Simulation summary

C16H30Si2 (P-1), at 2 GPa by HSE06+D3(BJ) (remark: doubtful) → electron effective mass m* 3.51 m_e
Cl10H6Pb4Si4 (P-1, No. 2) by r2SCAN+D3(BJ) (remark: doubtful) → hole effective mass (harmonic mean over directions) 5.241 m_e
AsPd2Rh2Sb (P4mm, No. 99), +1% uniaxial strain along [110] by MS-B86bl → near-Fermi-level density of states (DOS, window half-width ≈ 0.2 eV) 0.160 states/eV per atom
4H-SZn, -0.5% biaxial strain in the (11-20) plane by HSE06 (remark: doubtful: the reference from which the result counts may be unsound) → total energy per atom referenced to zero strain -0.284 meV atom⁻¹
Al4As3Sb (P-4m2) by r2SCAN → formation energy from the elements -0.51 eV/atom
Bi2GdNi (P4/nmm, No. 129) by r2SCAN → near-Fermi-level density of states (DOS, window half-width ≈ 0.2 eV) 0.600 states/eV per atom, spin polarization P close to the Fermi level -9.72 %, maximum atom-resolved spin moment 6.816 μ_B
AsHgP (R3m, No. 160) by HSE06 → calculated E_g^dir 1.503 eV
Ag2Cu3Ru4 (Imm2, No. 44), at 8 GPa by LDA → calculated E_g 0.00 eV
S3Sc5SeSi (Cm, No. 8) by HSE06 → cell volume per atom 18.6 A^3/atom
C6H10Cl4N4Pt (P-1, No. 2) by r2SCAN+rVV10 → calculated E_g 2.55 eV
high-temperature hexagonal Al2BaO4 by r2SCAN → cell volume per atom 14.9 A^3/atom [observed: volume = 14.88 Å³/atom (diffraction)]
HfCu2Zn (P4/mmm) by BEEF-vdW → lowest zone-centre optic mode frequency (negative when imaginary) 116.1 cm⁻¹
CoGaSc2 (P4/mmm, No. 123) by LDA → transverse acoustic velocity v_T in polycrystalline form 2.761 km/s, θ_D^el 367.5 K
BaGa5Ir2 (Immm, No. 71) by r2SCAN → near-Fermi-level density of states (DOS, window half-width ≈ 0.2 eV) 0.397 states/eV per atom
Ba2Hf2O8Zr (C2/m, No. 12) by r2SCAN → formation energy from the elements -3.65 eV/atom
NiPtSi2 (Pmn21, No. 31) by PBEsol → formation energy from the elements -0.65 eV/atom